First-principles data

- GdLaO3 (space group P3m1): DFT-LDA max. atomic spin moment ms 6.778 Bohr magnetons
- monoclinic Sr2FeAl3O8 (space group P2_1): PBE+U max. atomic spin moment ms 4.220 Bohr magnetons
- K2NiF4-type SRO214, biaxially strained by +3% in the (100) plane: PW91 (remark: doubtful) max. atomic spin moment ms 0.001 Bohr magnetons
- Ag2Co2Si2O7 (space group Ama2): PBE+U max. atomic spin moment ms 2.700 Bohr magnetons
- orthorhombic sodium ferrate(VI) (Na2FeO4) (space group Cmcm), biaxially strained by -1.6% in the (001) plane: GGA-PBE max. atomic spin moment ms 1.179 Bohr magnetons, strain energy per atom 1.335 meV atom⁻¹, mean in-plane stress σ∥ (positive = tensile) -0.988 GPa
- KFeF3 (space group Pm-3m): r2SCAN meta-GGA (remark: not the ground state) max. atomic spin moment ms 3.669 Bohr magnetons; vs experiment: ordered moment = 4.4 μB (perovskite, for Fe, neutron diffraction)
- rhombohedral Ca2LaRuO6 (space group R-3): GGA-PBEsol max. atomic spin moment ms 1.977 Bohr magnetons
- tetragonal strontium iron niobate (Sr2FeNbO6) (space group P4/mmm), using the Ba2FeNbO6 cell parameters: HSE03 max. atomic spin moment ms 4.247 Bohr magnetons
- Co2RhNiP2 (space group P-62m), -1% uniaxial strain along [0001]: r2SCAN meta-GGA max. atomic spin moment ms 0.912 Bohr magnetons
- rhombohedral Ba3LaCrO6 (space group R-3c): PBE+U max. atomic spin moment ms 2.930 Bohr magnetons
- triclinic Bi2MnO2F5 (space group P-1): PBE+U max. atomic spin moment ms 3.870 Bohr magnetons
- monoclinic HfVO4 (space group P2_1/c): LAK max. atomic spin moment ms 1.024 Bohr magnetons
- ZnCr2Se4 (space group Fd-3m): GGA-PBE max. atomic spin moment ms 2.848 Bohr magnetons; vs experiment: ordered moment = 3 μB (for Cr, 4.2 K)
- cobaltous chloride (CoCl2), free-standing 2D crystal, uniaxially strained in-plane by +2%, normal to a shortest lattice vector, remaining dimensions unchanged: GGA-PBE max. atomic spin moment ms 2.470 Bohr magnetons, strain energy per atom 1.173 meV atom⁻¹, uniaxial stress (tension positive) 0.721 N/m
- CoBr2, sheet: GGA-PBEsol max. atomic spin moment ms 2.362 Bohr magnetons
- monoclinic Li2MnSi2O6 (space group C2/c): r2SCAN meta-GGA max. atomic spin moment ms 4.520 Bohr magnetons
- orthorhombic NaFeSnO4 (space group Pmc2_1): r2SCAN meta-GGA max. atomic spin moment ms 4.150 Bohr magnetons
- Eu2SrP2O8 (space group R-3m): revTPSS max. atomic spin moment ms 6.548 Bohr magnetons
- cubic FePb2TaO6 (space group Fm-3m): revPBE (remark: not the ground state) max. atomic spin moment ms 4.009 Bohr magnetons; vs experiment: FePb2TaO6 (alloy, R3m): ordered moment = 3.08 μB (for Fe, 10 K, neutron powder diffraction)
- monoclinic Gd4Ni3C5 (space group C2/m): PBE+U max. atomic spin moment ms 6.930 Bohr magnetons
- siderite (iron(II) carbonate) (space group R-3c), using the MnCO3 cell parameters: GGA-PBE max. atomic spin moment ms 3.595 Bohr magnetons; vs experiment: unstrained FeCO3 (calcite type, R-3c): ordered moment = 5 μB (for Fe, neutron diffraction)
- orthorhombic CsCoGeO4 (space group Pna2_1): r2SCAN meta-GGA max. atomic spin moment ms 2.980 Bohr magnetons
- cubic Mo4InSe8 (space group F-43m): GGA-PBE max. atomic spin moment ms 0.003 Bohr magnetons
- La2FeAlO6 (space group R-3), +2.4% uniaxial strain along [1-100], other dimensions held: GGA-PBEsol (remark: doubtful: the cells may be in different spin or electronic states, so their differences needn't come from the stated change) max. atomic spin moment ms 3.958 Bohr magnetons, strain energy per atom 4.986 meV atom⁻¹, σ (uniaxial, tension positive) 7.128 GPa